DFT-r2SCAN run on Cs2 Nb1 O6 Ta1 (C2/m, no. 12) finished: bulk modulus = 67 GPa
an optimally tuned hybrid (PBE-based) run on CaF2·6H2O (P321) finished: calculated excess of the least direct gap over the band gap, by the optimally tuned hybrid = 0.00 eV, tuned share of exact exchange at short range = 43.9 %, spread of the Wannier function that it's tuned on = 0.94 Å²
DFT-HSE06 run on I10 Pd1 Y6 (P-1, no. 2) finished: calculated band gap = 0.75 eV
r2SCAN+U+rVV10 run on Cl9 K3 Mo2 (P63/m, no. 176) finished: calculated band gap = 3.60 eV
r2SCAN+rVV10 run on Ag1 Co1 Cs1 Te2 (Cccm, no. 66) finished: magnetic moment = 0.00 μB per atom
DFT-r2SCAN run on F4 Fe1 Na1 (Cmc21, no. 36) finished: magnetic moment = 0.00 μB per atom
DFT-PBE run on Cu1 La2 Zn5 (Amm2, no. 38) finished: magnetic moment = 0.00 μB per atom
r2SCAN+U run on Fe15 Mo1 O24 (P3m1, no. 156) finished: formation energy = -1.67 eV per atom
DFT-r2SCAN run on Ba1 Cu2 Se2 (Pnma, no. 62) finished: magnetic moment = 0.00 μB per atom
r2SCANh run on Li5Ni3O8 (R-3m) finished: formation energy = -1.60 eV per atom
DFT-r2SCAN run on Cu1 I2 N2 (C2/m, no. 12) finished: density = 3.72 g/cm³, cohesive energy = 3.24 eV/atom
DFT-PBE run on Co1 Np1 Si2 (Cmcm, no. 63) finished: formation energy = -0.48 eV per atom
DFT-r2SCAN run on B2 Fe1 Re2 (Immm, no. 71) finished: largest atomic moment = 1.62 μB, magnetisation = 0.35 T, size of the spin polarisation at Fermi level = 19 %, lead of parallel spins over the best other order = 17 meV per magnetic atom
spin-polarised G₀W₀@HSE06 run on Cr1 F2 (P21/c, no. 14) finished: margin from the conduction edge up to the lowest empty d level by G0W0 from HSE06 = 1.09 eV
DFT-r2SCAN run on LaCu5As3 (Cmcm) finished: magnetic moment = 0.00 μB per atom
DFT-r2SCAN run on half-Heusler YAuSn finished: volume = 25.0 Å³ per atom; vs experimental value: YAuSn (P63mc): volume = 22.87 Å³/atom (diffraction)
DFT-r2SCAN run on Bi2 Cu1 O4 (I4cm, no. 108) finished: density = 8.35 g/cm³, energy above competing phases = 88 meV/atom, cohesive energy = 3.91 eV/atom; vs experimental value: Bi2 Cu1 O4 (kusachiite, P4/ncc): density = 8.5 g/cm³
r2SCAN+rVV10 run on Mn1 Nb3 S6 (P6322, no. 182) finished: largest atomic moment = 4.07 μB, magnetisation = 0.27 T, size of the spin polarisation at Fermi level = 60 %, lead of parallel spins over the best other order = 17 meV per magnetic atom
DFT-HSE06 run on α-Sr2GeN2 finished: calculated least direct gap = 0.38 eV
Slack's formula on r2SCAN's elastic constants run on CuAl2PN4 (I-42m) finished: lattice thermal conductivity at 300 K by Slack's formula = 29.7 W/(m K)
DFT-r2SCAN run on Au2 Be1 (I4/mmm, no. 139) finished: volume = 14.4 Å³ per atom
DFT-r2SCAN run on Be2 Pt2 Y1 (I4/mmm, no. 139) finished: magnetic moment = 0.00 μB per atom
DFT-r2SCAN run on Cu4 Pt5 Sb1 (P4/m, no. 83) finished: volume = 14.3 Å³ per atom
DFT-PBE run on CaAlF5 (C2221) finished: density = 2.95 g/cm³, energy above competing phases = 32 meV/atom, cohesive energy = 5.27 eV/atom